Computed values

ZrPrO₂N (P2₁/c) was studied in HSE06 (remark: 4f moments left out), where its net moment equals 0.00 μB per atom. Within r2SCAN+rVV10, Sn₃Zr₁₀Sb₃ (P6̄2m) is found to have a net moment of 0.00 μB per atom. Bi₂GaLa (P6/mmm) was studied in r2SCAN+rVV10 (remark: with most of the surface rearranged), where its elongation of the equilibrium shape equals 1, its flatness of the equilibrium shape equals 1.139, its share of the equilibrium shape on its main form of face equals 38 %, its mean surface energy of the equilibrium shape equals 0.85 J/m², its formation energy of a 5 nm particle equals -0.502 eV per atom and its sphericity of the equilibrium shape equals 0.96. Within r2SCAN+rVV10, the (010) PdLi₂P₂O₇ surface (Imma) is found to have a semilocal electron affinity of 4.58 eV and a semilocal ionisation energy of 5.86 eV. Within r²SCAN, the (001) orthorhombic perovskite ZrCaO₃ surface is found to have an ionization potential of 6.13 eV. Within Boltzmann equation in r2SCAN, half-Heusler NiMgSb (temperature: 300) is found to have a mean width of the phonons, as a share of their frequency, at 300 K by the Boltzmann equation in r2SCAN of 1.43 % and a share of the lattice thermal conductivity that is tunnelling between modes at 300 K by the Boltzmann equation in r2SCAN of 0.54 %. Sn₂₄Ge₇WTe₃₂ (R3m) was studied in r2SCAN+rVV10, where its density equals 6.39 g/cm³, its energy above competing phases equals 66 meV/atom, its cohesive energy equals 3.29 eV/atom and its states at Fermi level equals 0.08 per eV per atom. the (011̄5) eta-Hf₃N₂ surface (R3̄m) was studied in RPBE, where its adsorption energy of O by RPBE equals -3.33 eV. Na₂KSb (Fm3̄m) was studied in r²SCAN, where its bulk modulus equals 21 GPa. Within r²SCAN, the (211) surface of Co5Ru11 (P4/mmm) (remark: perhaps lowered by a distortion) is found to have a surface energy of 2.44 J/m². Within r²SCAN, Ca4Bi2O (I4/mmm) is found to have a density of 5.33 g/cm³, an energy above competing phases of -59 meV/atom and a cohesive energy of 3.98 eV/atom. Within r²SCAN, K2CoO4 (Pnma) is found to have a net moment of 0.00 μB per atom. Within r²SCAN, the (010) AgMg₄Sr surface (Cmcm) is found to have a surface energy of 0.62 J/m². Within PBEsol, the (211) surface of Li3Nd3Te2O12 (Ia-3d) is found to have a surface energy of 1.33 J/m². The (111) surface of ThTi2O6 (C2/c) was studied in r²SCAN, where its surface energy equals 0.91 J/m². Within r2SCAN+rVV10, ZrGeO₃ (R3̄) is found to have a density of 4.52 g/cm³, an energy above competing phases of 288 meV/atom and a cohesive energy of 6.29 eV/atom. Within HSE06, Hf2TiO6 (P42/mnm) is found to have an energy of formation of -3.44 eV per atom. Experimentally, Pb3O4 (P42/mbc) has a volume of 18.20 Å³/atom (293 K, diffraction). tetragonal Pb₃O₄ was studied in r²SCAN, where its volume equals 18.8 Å³ per atom. fcc Nd (Fm3̄m) was studied in r²SCAN, where its energy of formation equals 0.01 eV per atom. Hg₃Rb₂Se₄ (Ibam) was studied in r2SCAN+rVV10, where its energy of the cheapest swap of two unlike atoms equals 1.85 eV. Within r²SCAN, Cu₂SiTe₂Se (Cmc2₁) is found to have a density of 5.62 g/cm³, an energy above competing phases of 64 meV/atom and a cohesive energy of 3.41 eV/atom. Au₂Pd₃Ca (P6/mmm) was studied in RPBE, where its adsorption energy of OH less that of OOH by RPBE equals -3.374 eV. Within r2SCAN+U, Sr₂MnP₃O₁₁ (P2₁/c) is found to have a shear modulus of 42 GPa and a Young's modulus of 104 GPa. Within r²SCAN, AlInTe₃ (Cc) is found to have a volume of 34.9 Å³ per atom.